First-principles data

Calculations on tetragonal NaLaO2 (space group I41/amd) with a calculation of effective masses (r2SCAN on HSE06's structure, without spin-orbit coupling) yield an average effective mass of holes with the r²SCAN functional of 1.23 mₑ, a m*_DOS,e of 0.46 mₑ, a smallest principal value of the conduction-band effective mass tensor of 0.37 mₑ, a heaviest principal electron mass of 0.53 mₑ, an energy separation to the next conduction band at the CBM of 1.06 eV and a DOS effective mass m_d* for holes of 8.74 mₑ.
Calculations on ThSi2-type BaGe2 with DFT-r2SCAN yield a density of 5.54 g/cm³, a signed distance to the hull of all other phases (positive above) of 50 meV per atom, an atomisation energy per atom of 3.84 eV atom⁻¹ and a total DOS at the Fermi energy of 0.36 per eV per atom. Measurements on BaGe2 (I41/amd) find a density of 5.6 g/cm³ (alpha-ThSi2 type, high-pressure phase, measured density).
Calculations on tetragonal NbO(PO4) (space group P42/mbc) with DFT-r2SCAN (remark: without LO-TO splitting) yield a highest-frequency Γ mode without LO–TO splitting of 1230 cm-1.
Calculations on monoclinic RbTaMoO6 (space group C2) with DFT-r2SCAN yield a magnetic moment per atom of 0.0 Bohr magnetons per atom.
With DFT-r2SCAN, we obtain for monoclinic LiBeBN2 (space group Pc) a cell volume per atom of 9 A^3/atom.
With DFT-r2SCAN, we obtain for cubic LiMgPdAl (space group F-43m) a phonon-limited resistivity at 300 K along the most conductive direction (r2SCAN) of 5.53 micro-ohm cm, a ρ_max/ρ_min over crystal directions in r2SCAN of 1, a ρ_ph(77 K) from Ziman's formula with r2SCAN of 0.73 micro-ohm cm, a phonon-limited temperature coefficient of resistivity α (r2SCAN, 300 K) of 0.39 % per K, an electron transport lifetime τ_tr at 300 K (Drude model, r2SCAN) of 14.8 fs and an intraband plasma energy at the r2SCAN level of 7.72 eV.
Calculations on monoclinic BaSnS2 (space group P21/c) with DFT-r2SCAN yield a cell volume per atom of 30 A^3/atom. Experimentally, BaSnS2 (P21/c) has a volume of 28.57 Å³/atom (diffraction).
Calculations on orthorhombic NbWCl6F2 (space group Imm2) with r2SCAN+rVV10 yield a formation energy per atom of -1.7 eV atom⁻¹.
Calculations on trigonal CaSb2O6 (space group P321) with DFT-r2SCAN yield a cell volume per atom of 13 A^3/atom. When CaSb2O6 (P-31m) is measured, the volume is 13.27 Å³/atom (294 K, diffraction).
Calculations on monoclinic HfSiTe4 (space group C2/m) with r2SCAN+rVV10 yield a density of 6.11 g/cm³, a signed distance to the hull of all other phases (positive above) of 55 meV per atom and an atomisation energy per atom of 4.06 eV atom⁻¹.
Calculations on cubic PmErIn2 (space group Fm-3m) with PBEsol, fully quasi-harmonic yield a mean linear thermal expansion coefficient at 300 K (full QHA, PBEsol) of 15.6 10⁻⁶/K.
With PBEsol, for the best-conducting or the mean polarisation, we obtain for rhombohedral ZnHf2N3 (space group R3m) (wavelength: 633, thickness: 10) a lowest plasmon energy (best-conducting or mean polarization) of 1.51 eV and a photon energy for an interband contribution of 1 to the imaginary permittivity (light polarized along the best-conducting direction or polarization-averaged) of 1.85 eV.
With r2SCAN with spin-orbit coupling, we obtain for Na5AgBiAs (space group P-6m2) a r²SCAN bandgap E_g with SOC of 0.35 eV and a topologically nontrivial band gap (r2SCAN) of 0.35 eV.
With r2SCAN+rVV10, we obtain for hexagonal K2O2 (space group P63/mmc) a magnetic moment per atom of 0.0 Bohr magnetons per atom.
Calculations on rhombohedral SrCO3 (space group R3m) with PET-MAD, harmonic (on a structure that the potential relaxed and DFT didn't) yield a lowest zone-center optical phonon frequency (MLIP, imaginary shown as negative) of 132 cm-1, a ML-potential frequency of the top Gamma-point phonon excluding the LO shift of 1411 cm-1, a minimum phonon frequency over cell-doubling q-points with a machine-learned interatomic potential (negative values denote imaginary frequencies) of 78 cm-1, a MLIP minimum phonon frequency ω_min (negative if imaginary, otherwise 0) of 0 cm-1, a phonon ω_max (MLIP) of 1510 cm-1 and a mean phonon frequency ⟨ω⟩ (MLIP) of 512 cm-1. As measured, SrCO3 (Pnma) has a highest zone-centre phonon of 1546 cm⁻¹ (298 K, Raman spectroscopy).
Calculations on monoclinic K2BrCl5 (space group C2/m) with r2SCAN+rVV10 yield a formation energy per atom of -1.2 eV atom⁻¹.